Calculated properties

Crystal	Symmetry	Method	Result	experiment
rhombohedral Ba3RhPt6B2 (barium rhodium platinum boride)	R-3m	r2SCAN meta-GGA	avg. Bader vol. (Ba) 21.8 Å^3; avg. Bader vol. (Rh) 20.9 Å^3; avg. Bader vol. (Pt) 20.2 Å^3; avg. Bader vol. (B) 6.6 Å^3	-
cubic CrMnRhSi (chromium manganese rhodium silicide)	F-43m	r2SCAN meta-GGA	unscreened Drude plasma energy 1.34 eV; lowest-energy plasmon 19.53 eV; solar absorptivity of the opaque material 51 %; visible light transmittance of a 10 nm film 23 %; mean imaginary part of the interband dielectric function from 800 to 2500 nm 19	-
orthorhombic V5Fe6Zn intermetallic	Immm	r2SCAN meta-GGA	shear modulus of elasticity 80.9 GPa; modulus of elasticity 200 GPa; ν 0.24; mass density 7.15 g/cm^3; bulk modulus B 127 GPa; AU 0.23	-
tetragonal Sr2HfGeO6	P4/mmm	r²SCAN shifted to the HSE06 gap	refractive index perpendicular to the c axis at 589 nm 1.98; c-axis refractive index at 589 nm 1.97	-
Ru2GaGe	Fm-3m	r2SCAN meta-GGA	average net Bader charge per Ru atom -0.49 e; average net Bader charge per Ga atom 0.61 e; average net Bader charge per Ge atom 0.37 e	-
Eu3BiV4O16	C222	r2SCAN meta-GGA	volume per atom 14.0 Å³/atom	-
Ruddlesden-Popper SrGd2Al2O7	-	r2SCAN meta-GGA	bulk modulus B0 188 GPa	bulk modulus = 174.5 GPa (polycrystal, sound velocity)
tetragonal Na2HgSnSe4 (sodium mercury tin selenide)	I-4	HSE06 hybrid DFT	computed E_gap 1.93 eV	-